DFT results

crystal	symmetry	case	method	volume per atom [Å³/atom]	experiment
O2Sb2Se3Sr2	C2/m, No. 12	-	PBE	24.6	O2Sb2Se3Sr2 (P21/c): volume = 24.05 Å³/atom (295 K, diffraction)
LiFeAs	I-4m2	-	r2SCAN	16.4	LiFeAs (P4/nmm): volume = 14.94 Å³/atom (100 K, diffraction)
ScTiV2B6 (scandium titanium vanadium boride)	Amm2, No. 38	-	r2SCAN	9.1	-
Zn(OH)F	Pnma	-	r2SCAN+rVV10	9.2	volume = 9.38 Å³/atom (diffraction)
LiSrInN2	P3m1	-	r2SCAN	14.6	-
AcPo	Pm-3m, No. 221	-	PBE	36.2	-
Na3AlAs2 (sodium aluminum arsenide)	Ibam, No. 72	-	r2SCAN+rVV10	23.6	-
K-Pt-Tl compound KPtTl3	Pm-3m, No. 221	-	PBE	33.2	-
Ba2FeSnO6 (barium iron tin oxide)	P4/mmm, No. 123	-	r2SCAN	13.2	-
Ca2IP3	C2/c, No. 15	-	r2SCANh	29.5	-
Ca-Co-Ni compound Ca2Co15Ni2	R-3m, No. 166	-	PBE	12.8	-
CmBr3	Cmcm, No. 63	-	r2SCAN+rVV10	29.2	-
Hf-Zr-Zn compound Hf2Zr2Zn3	I4/mmm, No. 139	-	r2SCAN	18.8	-
RbAlO2 (rubidium aluminum oxide)	Fd-3m, No. 227	-	PBE	16.7	volume = 15.47 Å³/atom (diffraction)
Li-Mn-Ag-Bi compound Li7Mn2AgBi4	Cm, No. 8	-	r2SCAN+rVV10	20.5	-
LuAuSn	F-43m	-	r2SCAN	24.0	volume = 23.58 Å³/atom (diffraction)
Ba2Cu2LaO8Ta	P4/mmm, No. 123	-	r2SCAN	13.6	volume = 13.55 Å³/atom (diffraction)
NaLiTa2O6 (sodium lithium tantalum oxide)	Immm, No. 71	-	PBEsol	11.2	-
Rb2Hg2InPb	C2/m	-	r2SCAN	33.1	-
C3H7O3Br	P1, No. 1	spin polarization neglected	r2SCAN+D4	11.1	-
Ni2Al2Si (nickel aluminum silicide)	P2/m, No. 10	-	r2SCAN	12.9	-
Yb-Au compound YbAu2	I4/mmm, No. 139	-	r2SCAN	20.8	volume = 19.54 Å³/atom (diffraction)
MgIn2SiP4	Pmn21	-	r2SCAN	23.3	-
MgZn2-type GdRu2	-	-	r2SCAN	17.9	-
CsAgCl2	Amm2	-	r2SCAN+rVV10	28.8	CsAgCl2 (Cmcm): volume = 29.84 Å³/atom (diffraction)
SrRu4Rh2As4	Amm2	-	PBE	15.9	-
Nb3Ni4IrPt2	C2/m	-	r2SCAN	13.9	-
HgFeOF2	I4122	-	r2SCAN+U	14.6	-
Cs3Fe2W9O30 (cesium iron tungsten oxide)	Cm, No. 8	-	r2SCAN+U	15.3	-
vacancy-ordered double perovskite Cl6Cs2Hf	-	-	r2SCAN+rVV10	30.3	-
Cs2PbHgF6	Fm-3m	-	r2SCAN	20.8	-
CsRb3Cu2P2 (cesium rubidium copper phosphide)	Pm, No. 6	-	r2SCAN	30.2	-